First-principles data

## Cu1 Hg2 I1 Te2 (space group Cmc21)
HSE06 hybrid DFT results
calculated bandgap energy: 1.00 eV

## Pd2AgGa (space group P4/mmm), compare: mixture
GGA-PBEsol results
E_g (PBEsol): 0.00 eV

## KClO4 (space group I41/a)
PBE0 results
volume per atom: 15.7 Å³/atom
experiment: KClO4 (Pnma): volume 14.80 Å³/atom (120 K, diffraction)

## LiZnVO4 (space group Pc)
HSE06 hybrid DFT results
calculated smallest valence-to-conduction band separation at the same k-point: 4.95 eV

## Ni4 Ta1 Ti1 (space group P4/mmm), element: H
r2SCAN meta-GGA results
mean binding energy of the H atoms taken up on filling: 0.16 eV

## ordered DyOI0.5Br0.5 (space group Pmma)
GGA-PBE results
enthalpy of formation: -2.20 eV per atom

## Cu1 O8 Tl1 W2 (space group P-1)
r2SCAN meta-GGA results
enthalpy of formation: -1.75 eV per atom

## Ag1 Cu1 F4 (space group P21/c)
HSE06 hybrid DFT results
HSE06 band gap: 0.00 eV

## Au1 Cu1 Te4 (space group P2/c)
r2SCAN+rVV10 results
calculated bandgap energy: 0.00 eV

## Ba2 Cu1 Li1 N2 (space group P42/mnm)
r2SCAN meta-GGA results
enthalpy of formation: -0.49 eV per atom

## B6 Hf1 Ta2 (space group C2/m)
GGA-PBE results
crystal density: 11.83 g/cm3
formation energy ΔE_cp relative to the most competing phases: 1 meV atom⁻¹
crystal binding energy relative to isolated atoms: 7.46 eV per atom
density of states at the Fermi energy: 0.25 per eV per atom

## Fe2 O7 Sr3 (space group Cmcm)
r2SCAN meta-GGA results
volume per atom: 12.3 Å³/atom
experiment: Fe2 O7 Sr3 (P4/mmm): volume 12.60 Å³/atom (diffraction)